When the (101) facet of tetragonal Sr2Cu6P5 (space group I4/mmm) (4.1 Å thick layer) is calculated with DFT-PBE, the vacuum work function is 3.58 eV.
When a neutral native silicon interstitial in hexagonal SnSiC2 (space group P6_3mc) (32-site supercell) is calculated with DFT-PBE, the largest displacement magnitude among host-lattice atoms is 1.175 Å.
When rhombohedral SrNb3O6 (space group R3m) is calculated with DFT-PBEsol, the electronic density of states near the Fermi level (within about 0.4 eV) is 0.438 states/eV per atom.
We ran DFT-PBE on the (10-10) surface of alpha-NiS (space group P63/mmc) (9.0 Å film) and found that its electronic density of states near the Fermi level (within about 0.2 eV) is 0.748 states/eV per atom.
We ran DFT (LDA) on a neutral missing gallium atom (site 1 of 2) in tetragonal Ga3AlAs4 (space group P-4m2) (in-plane strain: +1% biaxial, plane: (001), cell size: 32 atoms, μ_i = μ_i(pure element)) (remark: doubtful: it includes the strain energy of another functional's geometry) and found that its ΔE_f is 3.45 eV.
When monoclinic Ti2V2GeSi7 (space group C2) is calculated with SevenNet-0 (machine-learned potential), the bulk modulus is 159 GPa.
In the lab, the (111) surface of Cu2O (Pn-3m) shows an ionisation energy of 5.54 eV (cuprite, simple cubic, (111) face, 300 K, photoemission with 6 eV laser light). We ran DFT-PBEsol on the (111) surface of Cu2O (space group Pn-3m) (7.3 Å film) and found that its valence band maximum below the vacuum level is 4.89 eV.
When a neutral missing phosphorus atom in trigonal InAlPAs (space group P3m1) (36-site supercell) is calculated with DFT-PBEsol (remark: doubtful), the total spin moment m_s of the cell is 0.250 Bohr magnetons and the maximum site-projected spin moment is 0.014 Bohr magnetons.
When monoclinic InAlO3 (space group C2/m) is calculated with DFT-PBEsol, the cell volume per atom is 12.0 A^3/atom.
When the (110) facet of rock salt barium monoxide (space group Fm-3m) (5.9 Å thick layer) is calculated with DFT-PBEsol, the mean nearest-neighbour distance is 2.664 Å, the film thickness (nucleus to nucleus) is 3.719 Å and the smallest interatomic separation is 2.629 Å.
We ran PW91 on the (11-20) facet of rhombohedral K4ZnPAs (space group R3m) (5.6 Å thick layer) and found that its conduction band minimum below the vacuum level is 0.62 eV.
When the (100) facet of tetragonal diindium pentatelluride (space group I4/m) (12.0 Å thick layer) is calculated with DFT-PBEsol, the valence band maximum below the vacuum level is 5.39 eV.
We ran PET-OMat-S (machine-learned potential) on Zr10CuAuSn6 (space group P-31m) and found that its ΔE_f is -0.59 eV/atom.
When a neutral native aluminum interstitial in monoclinic GaAlN2 (space group Cm) (36-site supercell) is calculated with HSE06+D3(BJ)-ATM, the total spin moment m_s of the cell is 1 Bohr magnetons and the maximum site-projected spin moment is 0.055 Bohr magnetons.
We ran DFT-PBE on Zn substituting for In in LiInO2 (space group I41/amd) (1 in 8) and found that its lattice constant a is 4.356 Å, its lattice parameter c is 9.424 Å, its mean dopant–neighbour distance over the 6 closest atoms is 2.111 Å and its per-atom volume change ΔV/V_0 is -1.837 %.
We ran DFT (LDA) on the (10-10) surface of delta-AuSn (space group P63/mmc) (7.5 Å film) (remark: doubtful) and found that its electronic density of states near the Fermi level (within about 0.2 eV) is 0.600 states/eV per atom.
When a 2D sheet of 2H ε-gallium(II) selenide (1L) is calculated with PBE+D3(BJ), the mean nearest-neighbour distance is 2.469 Å, the vertical distance between the top and bottom atoms is 4.835 Å and the lattice constant a is 3.776 Å.
When cubic Li4NaAg3S4 (space group P-43m) is calculated with DFT-r2SCAN, the theoretical band gap E_g is 1.47 eV.
Measurements on BiSbSe2Te (tetradymite solid solution, R-3m) find a band gap of 0.3 eV (77 K, scanning tunneling spectroscopy). When rhombohedral BiSbSe2Te (space group R3m) is calculated with DFT-HSE06, the theoretical band gap E_g is 0.69 eV.
We ran WC on the (001) surface of thenardite (Na2SO4) (space group Fddd) (15.4 Å film) (remark: doubtful: it includes the strain energy of another functional's geometry) and found that its surface energy is 0.37 J m⁻².
When trigonal CdHgSSe (space group P3m1) is calculated with DFT-PBEsol, the ΔE_f is -0.37 eV/atom.
When the (010) facet of monoclinic CdHg4ZnSe6 (space group Cm) (6.4 Å thick layer) is calculated with DFT-PBEsol, the mean nearest-neighbour distance is 2.536 Å, the film thickness (nucleus to nucleus) is 4.680 Å and the smallest interatomic separation is 2.448 Å.
When the (11-20) facet of trigonal Ge2Sn (space group P-3m1) (d_slab = 6.3 Å, hydrogen termination) is calculated with DFT-r2SCAN (remark: doubtful: it includes the strain energy of another functional's geometry), the γ (relative to bulk and molecular H2) is 0.365 J m⁻².
We ran DFT-PBE on cubic CsRbScTlCl6 (space group F-43m) and found that its harmonic mean of the directional hole effective masses is 0.654 m0.
Experimentally, WMoSe4 (alloy, P63/mmc) has a smallest direct gap of 1.6 eV (80 K, reflectance). We ran r²SCAN+rVV10 on orthorhombic WMoSe4 (space group Pmmn) and found that its theoretical smallest direct gap is 1.192 eV.
We ran DFT-PBE on the (100) surface of LiBeAs (space group P4/nmm) (11.3 Å film) and found that its conduction band minimum below the vacuum level is 2.96 eV.
We ran SevenNet-l3i5 (machine-learned potential) on Cd2HfTiO6 (space group R3) and found that its θ_D from elastic constants is 424.5 K.
We ran revPBE on a neutral hydrogen interstitial defect in rhombohedral InGaPSb (space group R3m) (28-site supercell, all Δμ = 0 relative to the elemental phases) (remark: doubtful: it includes the strain energy of another functional's geometry) and found that its ΔE_f is 0.81 eV.
When a neutral Si vacancy (next to 3 Ge and 1 Sn) in SnGeSi (space group P3m1) (24-atom cell) is calculated with DFT-r2SCAN, the mean outward relaxation of the nearest neighbours around the defect is -0.037 Å and the largest displacement magnitude among host-lattice atoms is 0.519 Å.
We ran DFT-PBE on the (11-20) facet of trigonal In3P2As (space group P3m1) (6.4 Å thick layer) and found that its mean nearest-neighbour distance is 2.575 Å, its film thickness (nucleus to nucleus) is 4.918 Å and its smallest interatomic separation is 2.537 Å.
When triclinic InAl2Ga3N6 (space group P1) is calculated with PET-MAD-S 1.6+D3(BJ) (machine-learned potential), the cell volume per atom is 11.6 A^3/atom.
We ran DFT-PBEsol on lead replacing indium in orthorhombic InGaPAs (space group Pmm2) (-1% biaxial strain in the (001) plane ({001} in the parent tetragonal cell), 1/8 doping) (remark: doubtful: it includes the strain energy of another functional's geometry) and found that its substitution energy is 1.47 eV.